rigid-ion Morse (force field) predicts that Ba2SrZr2SnO9 [No. 156] has a mean atomic volume of 14.4 Å³/atom. PBE+D3(BJ) predicts that Hf4S3Se5 [Cm] has a mean atomic volume of 23.3 Å³/atom. PET-OMat-S (machine-learned potential) gives YAl2N3 [Cmc21] a mean atomic volume of 12.6 Å³/atom. DFT (r2SCAN) predicts that WSnTe3Se [No. 12] has a mean atomic volume of 31.6 Å³/atom. DFT (LDA) predicts that NaBaP [No. 189] has a mean atomic volume of 26.8 Å³/atom. When NaBaP (P-62m) is measured, the volume is 28.37 Å³/atom (diffraction). SevenNet-l3i5+D3(BJ) (machine-learned potential) predicts that RbAlHf2S6 [No. 123] has a mean atomic volume of 24.9 Å³/atom. PBE+D3(BJ) gives MoSTe [No. 160] a mean atomic volume of 20.1 Å³/atom. PET-OMat-S (machine-learned potential) gives FeCo2Zn [P4/mmm] a mean atomic volume of 11.7 Å³/atom. DFT-PBEsol predicts that Ga2NP [No. 156] has a mean atomic volume of 15.5 Å³/atom. DFT-PBEsol gives Cs3Sn2PbI9 [No. 164] a mean atomic volume of 47.0 Å³/atom. DFT-PBEsol gives TiGe2SiO8 [No. 59] a mean atomic volume of 9.3 Å³/atom. DFT (r2SCAN) predicts that GeSb2Te4 [No. 166] has a mean atomic volume of 29.9 Å³/atom. DFT-PBEsol predicts that LiLaIn3Ga3 [No. 115] has a mean atomic volume of 21.5 Å³/atom. SevenNet-0 (machine-learned potential) gives hexagonal MoP a mean atomic volume of 14.6 Å³/atom. In the lab, it shows a volume of 14.35 Å³/atom (diffraction). r²SCAN+D3(BJ) predicts that InSe [Pnnm] has a mean atomic volume of 26.3 Å³/atom. PET-MAD-S 1.6+D3(BJ) (machine-learned potential) predicts that CsK3F4 [No. 221] has a mean atomic volume of 21.0 Å³/atom. MACE-MPA-0 (machine-learned potential) gives Ga2AlNP2 [P3m1] a mean atomic volume of 17.8 Å³/atom. EAM (force field) predicts that Cu5Al [P2/m] has a mean atomic volume of 12.1 Å³/atom. PET-OMat-S (machine-learned potential) predicts that NbW2O8 [Amm2] has a mean atomic volume of 12.3 Å³/atom. DFT-PBEsol predicts that LaBi2GaBr3 [No. 123] has a mean atomic volume of 32.8 Å³/atom. DFT-PBEsol predicts that InGaAlN3 [No. 8] has a mean atomic volume of 12.5 Å³/atom. PET-MAD-S 1.6 (machine-learned potential) gives Mg3Cd3Zn6Se11S [No. 157] a mean atomic volume of 24.8 Å³/atom. DFT-PBE predicts that orthorhombic NiGe [Pnma] has a mean atomic volume of 13.7 Å³/atom. When it is measured, the volume is 13.40 Å³/atom (diffraction). PET-OMat-S (machine-learned potential) predicts that ZrTi3Si4 [No. 47] has a mean atomic volume of 15.5 Å³/atom.